DFT results

Formula; Space group; System; expt.; Functional; Remark; Result
Cd5 S2 Se1 Te2; R3m; -; -; PBEsol; -; "cell parameter a 4.344 Å; length of lattice vector c 53.34 Å; density 5.488 g cm⁻³; ⟨dNN⟩ 2.624 Å; d_min(Cd–first shell) 2.530 Å; maximum first-shell Cd–neighbour separation r_max 2.810 Å"
Ga4 In1 N6 Y1; P3m1; -0.5% biaxial strain in the (0001) plane; -; PBEsol; -; "cell parameter a 3.308 Å; length of lattice vector c 16.40 Å; density 6.054 g cm⁻³; ⟨dNN⟩ 1.978 Å; d_min(Ga–first shell) 1.923 Å; maximum first-shell Ga–neighbour separation r_max 2.008 Å"
Eu1 In1 Rh1; Pnma; -; a = 7.444 Å (X-ray diffraction, on the paper's own axes); PBE+U; -; "cell parameter a 7.586 Å; unit-cell edge length b 4.384 Å; length of lattice vector c 8.550 Å"
La2 Lu1 O6 Y1; P3m1; -; -; PBE; -; "cell parameter a 3.794 Å; length of lattice vector c 11.94 Å; density 7.115 g cm⁻³; ⟨dNN⟩ 2.337 Å; maximum first-shell Lu–neighbour separation r_max 2.242 Å"
LuVIn; Fmm2; -1.5% biaxial strain in the (010) plane; -; PBEsol; -; "cell parameter a 4.742 Å; unit-cell edge length b 4.874 Å; length of lattice vector c 10.47 Å; density 9.353 g cm⁻³; ⟨dNN⟩ 2.851 Å; d_min(Lu–first shell) 2.917 Å"
Bi1 Sb3 Te6; Pm; -3% uniaxial strain along [010]; -; PBE+D3(BJ); -; "cell parameter a 7.517 Å; unit-cell edge length b 4.170 Å; length of lattice vector c 10.46 Å; density 7.027 g cm⁻³; ⟨dNN⟩ 3.024 Å; d_min(Sb–first shell) 2.983 Å"
A-type lanthanum sesquioxide; -; +1.5% biaxial strain in the (0001) plane; "unstrained La2O3 (hexagonal A-type, P-3m1): a = 3.938, c = 6.128 Å; unstrained La2O3 (hexagonal, P-3m1): density 6.51 g/cm³ (X-ray)"; PBEsol; -; "cell parameter a 3.963 Å; length of lattice vector c 5.918 Å; density 6.721 g cm⁻³; ⟨dNN⟩ 2.440 Å; d_min(O–first shell) 2.373 Å; maximum first-shell O–neighbour separation r_max 2.707 Å"
Au2S (digold sulfide); Pn-3m; -; a = 5.021 Å (diffraction); PBE; doubtful; "cell parameter a 5.324 Å; ⟨dNN⟩ 2.305 Å"
Cu1 Hg1 Na1 Te2; P-4m2; -; -; PBEsol; -; "cell parameter a 4.544 Å; length of lattice vector c 6.722 Å; density 6.487 g cm⁻³; ⟨dNN⟩ 2.812 Å"
L12 Pd3Fe; Pm-3m; -; a = 3.854 Å (AuCu3 type, 298 K, ordered, long-time annealed, before hydrogen uptake, X-ray powder diffraction); PBEsol; -; "cell parameter a 3.825 Å; density 11.13 g cm⁻³; ⟨dNN⟩ 2.705 Å; d_min(Pd–first shell) 2.705 Å; maximum first-shell Pd–neighbour separation r_max 2.705 Å"
Fe3 Pt3 Sc1 Ta1; P-4m2; -1% biaxial strain in the (001) plane; -; PBE; -; "cell parameter a 3.809 Å; length of lattice vector c 8.024 Å; density 13.96 g cm⁻³; ⟨dNN⟩ 2.684 Å; d_min(Sc–first shell) 2.694 Å; maximum first-shell Sc–neighbour separation r_max 2.860 Å"
Cd1 Pb1 Se2; R-3m; at 1 GPa; -; r2SCAN; -; "cell parameter a 4.172 Å; length of lattice vector c 20.45 Å; density 7.716 g cm⁻³; ⟨dNN⟩ 2.905 Å"